{"formula": "monoclinic BiBaO₃", "sg": "C2/m", "case": "+3.38% shear deformation between [100] and [010]", "xc": "TPSS", "calculated electronic band gap [eV]": 0.19}
{"formula": "trigonal SnSi₅C₆", "sg": "P3m1", "xc": "PBE", "remark": "without LO-TO splitting", "ω_max(Γ) [cm-1]": 913}
{"formula": "tetragonal NaAuRe₂O₈ (sodium gold rhenium oxide)", "sg": "I4̄", "case": "pressure: 4.5 GPa", "xc": "PET-OMAD-S (machine-learned potential)", "atomic volume [Å3/atom]": 12.5}
{"formula": "fluorite-type PtGa2", "sg": "Fm-3m", "case": "+1.6% biaxial strain in the (001) plane", "xc": "vdW-DF-cx", "atomic volume [Å3/atom]": 18.0, "experiment": "unstrained PtGa2 (Fm-3m): volume 17.21 Å³/atom (diffraction)"}
{"formula": "rhombohedral HgBaF₂Cl₂", "sg": "R3̄m", "xc": "PBEsol", "atomic volume [Å3/atom]": 25.1}
{"formula": "tetragonal VCa₂O₃F", "sg": "P4/nmm", "xc": "PBE+U", "cell parameter a [Å]": 3.898, "unit-cell edge length c [Å]": 12.22}
{"formula": "RuCo2NiSi8", "sg": "Cm", "case": "at 8 GPa", "xc": "r²SCAN", "longest Ru–X distance (X = first-shell neighbor) [Å]": 2.404, "(V − V_0)/V_0 [%]": -3.753}
{"formula": "rhombohedral SbAlP₂", "sg": "R3m", "xc": "PBEsol", "lowest optical-branch frequency at the BZ center (negative for an imaginary mode) [cm-1]": 47.68}
{"formula": "Sn2Si4C3Ge3", "sg": "P3m1", "xc": "LDA", "DOS within ~0.4 eV of E_F [states/eV per atom]": 0.198}
{"formula": "Al2SbAs", "sg": "F-43m", "xc": "PBEsol", "formation enthalpy [eV atom⁻¹]": -0.23}
{"formula": "CdGePCl", "sg": "P3m1", "xc": "r²SCAN", "remark": "doubtful: it includes the strain energy of another functional's geometry", "formation enthalpy [eV atom⁻¹]": 0.05}
{"formula": "rhombohedral Y₂O₃ (yttrium oxide)", "sg": "R3̄c", "case": "-0.8% isotropic strain within the (112̄0) plane", "xc": "PET-OMat-S (machine-learned potential)", "strain energy per atom [meV atom⁻¹]": 1.260, "direction-averaged in-plane stress σ_ip (positive for tension) [GPa]": -1.807}
{"formula": "trigonal intermetallic CoPdNi", "sg": "P3m1", "case": "-2% isotropic strain within the (112̄0) plane", "xc": "SevenNet-0 (machine-learned potential)", "strain energy per atom [meV atom⁻¹]": 10.17, "direction-averaged in-plane stress σ_ip (positive for tension) [GPa]": -6.396}
{"formula": "B2 MgAu", "sg": "Pm-3m", "case": "at 5 GPa", "xc": "EAM (force field)", "atomic volume [Å3/atom]": 18.2, "experiment": "MgAu (Pm-3m) at ambient pressure: volume 17.48 Å³/atom (diffraction)"}
{"formula": "rhombohedral ordered In₀.₅Ga₀.₅AlO₃", "sg": "R3", "xc": "PBE+D3(BJ)", "m_e* [m_0]": 0.28}
{"formula": "hexagonal TmErCo₂As₂ (thulium erbium cobalt arsenide)", "sg": "P6₃/mmc", "xc": "PBE", "atomic volume [Å3/atom]": 17.8}